Computed values

Mo3Ru3As2P in P-62m by the learned potential PET-MAD, at its own relaxed structure and not DFT's -> equilibrium volume predicted by a machine-learned interatomic potential 14.24 Å³ per atom, formation energy from a machine learning potential at its own optimized geometries -0.237 eV atom⁻¹, formation energy with respect to competing phases, with relaxations and energies from the same ML interatomic potential 114 meV/atom
Sn<sub>2</sub>BF<sub>7</sub> in C2/m, no. 12 by the learned potential PET-MAD, at its own relaxed structure and not DFT's -> equilibrium volume predicted by a machine-learned interatomic potential 15.59 Å³ per atom, formation energy from a machine learning potential at its own optimized geometries -2.705 eV atom⁻¹, formation energy with respect to competing phases, with relaxations and energies from the same ML interatomic potential 9 meV/atom; vs measured: Sn2BF7 (P21/c): volume = 16.80 Å³/atom (diffraction)
HfPtCu in P-62m, no. 189 by the learned potential PET-MAD, at its own relaxed structure and not DFT's -> equilibrium volume predicted by a machine-learned interatomic potential 16.36 Å³ per atom, formation energy from a machine learning potential at its own optimized geometries -0.737 eV atom⁻¹, formation energy with respect to competing phases, with relaxations and energies from the same ML interatomic potential 86 meV/atom
LiTiCl4 in C2 by the learned potential PET-MAD, at its own relaxed structure and not DFT's -> equilibrium volume predicted by a machine-learned interatomic potential 21.43 Å³ per atom, formation energy from a machine learning potential at its own optimized geometries -1.899 eV atom⁻¹, formation energy with respect to competing phases, with relaxations and energies from the same ML interatomic potential 60 meV/atom
PbW<sub>2</sub>O<sub>7</sub> in Fmm2, no. 42 by the learned potential PET-MAD, at its own relaxed structure and not DFT's -> equilibrium volume predicted by a machine-learned interatomic potential 12.81 Å³ per atom, formation energy from a machine learning potential at its own optimized geometries -2.046 eV atom⁻¹, formation energy with respect to competing phases, with relaxations and energies from the same ML interatomic potential 133 meV/atom
Rb<sub>3</sub>Cr<sub>4</sub>O<sub>12</sub> in R3, no. 146 by the learned potential PET-OMATPES, at its own relaxed structure and not DFT's -> equilibrium volume predicted by a machine-learned interatomic potential 16.25 Å³ per atom, formation energy from a machine learning potential at its own optimized geometries -2.052 eV atom⁻¹, formation energy with respect to competing phases, with relaxations and energies from the same ML interatomic potential 64 meV/atom
AgAuS<sub>2</sub> in P-4n2, no. 118 by the learned potential PET-MAD, at its own relaxed structure and not DFT's -> equilibrium volume predicted by a machine-learned interatomic potential 20.46 Å³ per atom, formation energy from a machine learning potential at its own optimized geometries -0.065 eV atom⁻¹, formation energy with respect to competing phases, with relaxations and energies from the same ML interatomic potential 52 meV/atom
CeMnOs2Si2 in Cmmm by the learned potential PET-OMATPES, at its own relaxed structure and not DFT's -> equilibrium volume predicted by a machine-learned interatomic potential 16.25 Å³ per atom, formation energy from a machine learning potential at its own optimized geometries -0.566 eV atom⁻¹, formation energy with respect to competing phases, with relaxations and energies from the same ML interatomic potential 105 meV/atom
NaEuGaF<sub>6</sub> in P3, no. 143 by the learned potential PET-OMATPES, at its own relaxed structure and not DFT's -> equilibrium volume predicted by a machine-learned interatomic potential 12.36 Å³ per atom, formation energy from a machine learning potential at its own optimized geometries -3.333 eV atom⁻¹, formation energy with respect to competing phases, with relaxations and energies from the same ML interatomic potential 20 meV/atom
Li<sub>5</sub>SbTe in I4<sub>1</sub>md, no. 109 by the learned potential PET-MAD, at its own relaxed structure and not DFT's -> equilibrium volume predicted by a machine-learned interatomic potential 20.01 Å³ per atom, formation energy from a machine learning potential at its own optimized geometries -0.910 eV atom⁻¹, formation energy with respect to competing phases, with relaxations and energies from the same ML interatomic potential 31 meV/atom
Zn<sub>3</sub>Si<sub>2</sub>S<sub>7</sub> in P1, no. 1 by the learned potential PET-MAD, at its own relaxed structure and not DFT's -> equilibrium volume predicted by a machine-learned interatomic potential 20.38 Å³ per atom, formation energy from a machine learning potential at its own optimized geometries -0.828 eV atom⁻¹, formation energy with respect to competing phases, with relaxations and energies from the same ML interatomic potential 49 meV/atom
Gd<sub>5</sub>Au<sub>10</sub>Cd<sub>2</sub>In<sub>3</sub> in I4/mmm, no. 139 by the learned potential PET-OMATPES, at its own relaxed structure and not DFT's -> equilibrium volume predicted by a machine-learned interatomic potential 21.37 Å³ per atom, formation energy from a machine learning potential at its own optimized geometries -0.727 eV atom⁻¹, formation energy with respect to competing phases, with relaxations and energies from the same ML interatomic potential 0.0 meV/atom
ScVSiP in Cmcm, no. 63 by the learned potential PET-OMATPES, at its own relaxed structure and not DFT's -> equilibrium volume predicted by a machine-learned interatomic potential 15.88 Å³ per atom, formation energy from a machine learning potential at its own optimized geometries -0.957 eV atom⁻¹, formation energy with respect to competing phases, with relaxations and energies from the same ML interatomic potential 158 meV/atom
TlPo2O6 in Immm by the learned potential PET-MAD, at its own relaxed structure and not DFT's -> equilibrium volume predicted by a machine-learned interatomic potential 13.09 Å³ per atom, formation energy from a machine learning potential at its own optimized geometries -0.854 eV atom⁻¹
Ba<sub>2</sub>CoFeO<sub>5</sub> in Pma2, no. 28 by the learned potential PET-OMATPES, at its own relaxed structure and not DFT's -> equilibrium volume predicted by a machine-learned interatomic potential 14.21 Å³ per atom, formation energy from a machine learning potential at its own optimized geometries -2.142 eV atom⁻¹, formation energy with respect to competing phases, with relaxations and energies from the same ML interatomic potential 48 meV/atom
La<sub>3</sub>Cr<sub>2</sub>N<sub>6</sub> in I4/mmm, no. 139 by the learned potential PET-OMATPES, at its own relaxed structure and not DFT's -> equilibrium volume predicted by a machine-learned interatomic potential 13.49 Å³ per atom, formation energy from a machine learning potential at its own optimized geometries -1.239 eV atom⁻¹, formation energy with respect to competing phases, with relaxations and energies from the same ML interatomic potential 83 meV/atom
UNi<sub>2</sub>As<sub>2</sub> in P4/nmm, no. 129 by the learned potential PET-OMATPES, at its own relaxed structure and not DFT's -> equilibrium volume predicted by a machine-learned interatomic potential 16.15 Å³ per atom, formation energy from a machine learning potential at its own optimized geometries -0.665 eV atom⁻¹, formation energy with respect to competing phases, with relaxations and energies from the same ML interatomic potential -13 meV/atom
BaMnIrO<sub>6</sub> in Imma, no. 74 by the learned potential PET-OMATPES, at its own relaxed structure and not DFT's -> equilibrium volume predicted by a machine-learned interatomic potential 13.18 Å³ per atom, formation energy from a machine learning potential at its own optimized geometries -1.695 eV atom⁻¹, formation energy with respect to competing phases, with relaxations and energies from the same ML interatomic potential 61 meV/atom
TiFe3P in P4/nmm by the learned potential PET-OMATPES, at its own relaxed structure and not DFT's -> equilibrium volume predicted by a machine-learned interatomic potential 12.63 Å³ per atom, formation energy from a machine learning potential at its own optimized geometries -0.527 eV atom⁻¹, formation energy with respect to competing phases, with relaxations and energies from the same ML interatomic potential 50 meV/atom
Tl<sub>2</sub>PtI<sub>4</sub> in P2<sub>1</sub>/c, no. 14 by the learned potential PET-MAD, at its own relaxed structure and not DFT's -> equilibrium volume predicted by a machine-learned interatomic potential 37.88 Å³ per atom, formation energy from a machine learning potential at its own optimized geometries -0.518 eV atom⁻¹, formation energy with respect to competing phases, with relaxations and energies from the same ML interatomic potential 10 meV/atom
GdGeBi<sub>8</sub> in R-3m, no. 166 by the learned potential PET-OMATPES, at its own relaxed structure and not DFT's -> equilibrium volume predicted by a machine-learned interatomic potential 33.29 Å³ per atom, formation energy from a machine learning potential at its own optimized geometries -0.107 eV atom⁻¹, formation energy with respect to competing phases, with relaxations and energies from the same ML interatomic potential 109 meV/atom
Ti<sub>3</sub>Ni<sub>3</sub>Si<sub>2</sub>B in P-62m, no. 189 by the learned potential PET-OMATPES, at its own relaxed structure and not DFT's -> equilibrium volume predicted by a machine-learned interatomic potential 12.12 Å³ per atom, formation energy from a machine learning potential at its own optimized geometries -0.694 eV atom⁻¹, formation energy with respect to competing phases, with relaxations and energies from the same ML interatomic potential 137 meV/atom
SrPt3Sb2 in P6/mmm by the learned potential PET-MAD, at its own relaxed structure and not DFT's -> equilibrium volume predicted by a machine-learned interatomic potential 21.69 Å³ per atom, formation energy from a machine learning potential at its own optimized geometries -0.567 eV atom⁻¹, formation energy with respect to competing phases, with relaxations and energies from the same ML interatomic potential 178 meV/atom
TbPt₃Ge₄ in R3̄m by the learned potential PET-OMat, at its own relaxed structure and not DFT's -> equilibrium volume predicted by a machine-learned interatomic potential 19.06 Å³ per atom, formation energy from a machine learning potential at its own optimized geometries -0.611 eV atom⁻¹, formation energy with respect to competing phases, with relaxations and energies from the same ML interatomic potential 76 meV/atom